First-principles data

We ran DFT (r2SCAN) on NaAg2TaO4 in P2/c and found that its volume is 14.3 Å³ per atom.

We ran DFT (PBE) on Na2(OH)I in C2/m and found that its volume is 26.9 Å³ per atom.

We ran DFT (PBEsol) on cubic VCrIr₆ in Fm-3m and found that its volume is 13.6 Å³ per atom.

When orthorhombic Li₆Sb in Immm is calculated with DFT (PBE), the volume is 20.1 Å³ per atom.

Measurements on CsLaZnTe3 (Cmcm) find a volume of 37.97 Å³/atom (153 K, diffraction). When orthorhombic CsLaZnTe₃ in Cmcm is calculated with DFT (PBE), the volume is 40.6 Å³ per atom.

When monoclinic Cr₂Ta₄O₁₃ in C2/m is calculated with DFT (PBE), the volume is 13.3 Å³ per atom.

When monoclinic HgMnWBr₇ in C2 is calculated with r2SCAN+U+rVV10, the volume is 30.2 Å³ per atom.

When triclinic CsFeSi₂O₆ in P1 is calculated with r2SCAN+U, the volume is 16.5 Å³ per atom.

We ran DFT (r2SCAN) on cubic Nb₆AlSn in Pm-3 and found that its volume is 18.0 Å³ per atom.

We ran DFT (r2SCAN) on hexagonal SrCu₂In₃ in P6/mmm and found that its volume is 21.9 Å³ per atom.

When tetragonal LaYbAs in I4/mmm is calculated with r2SCAN+rVV10, the volume is 26.8 Å³ per atom.

When NaCo3O6 in C2/m is calculated with DFT (r2SCAN), the volume is 11.2 Å³ per atom.

When monoclinic KNbOCl₄ in C2 is calculated with r2SCAN+rVV10, the volume is 23.6 Å³ per atom.

When orthorhombic VWO₄ in P2₁2₁2 is calculated with DFT (r2SCAN), the volume is 10.6 Å³ per atom.

We ran r2SCAN+rVV10 on trigonal Pb₂AlCl₇ in P31m and found that its volume is 29.9 Å³ per atom.

When hexagonal Sr₂Ir₃Pt₃B₄ in P6/mmm is calculated with DFT (r2SCAN), the volume is 14.2 Å³ per atom.

When cubic Cs₂PoTeO₆ in Fm-3m is calculated with r2SCAN+rVV10, the volume is 15.3 Å³ per atom.

When rhombohedral KMnCl₃ in R-3c is calculated with r2SCAN+U, the volume is 25.2 Å³ per atom.

We ran r2SCAN+U on monoclinic MgNi₂MnO₄ in P2 and found that its volume is 9.6 Å³ per atom.

When LiCa3Fe2N3 in Cccm is calculated with DFT (r2SCAN), the volume is 15.6 Å³ per atom.

When tetragonal Ag₅V₂Se₈ in P-42m is calculated with DFT (PBEsol), the volume is 26.9 Å³ per atom.

When AgAuIr2O4 in R-3m is calculated with vdW-DF3-opt2, the volume is 13.3 Å³ per atom.

When K2CoGeO4 in I-4 is calculated with r2SCAN+U, the volume is 15.1 Å³ per atom.

Experiment gives BaAg2GeS4 (I-42m) a volume of 23.36 Å³/atom (diffraction). We ran DFT (r2SCAN) on tetragonal BaAg₂GeS₄ in I-42m and found that its volume is 23.7 Å³ per atom.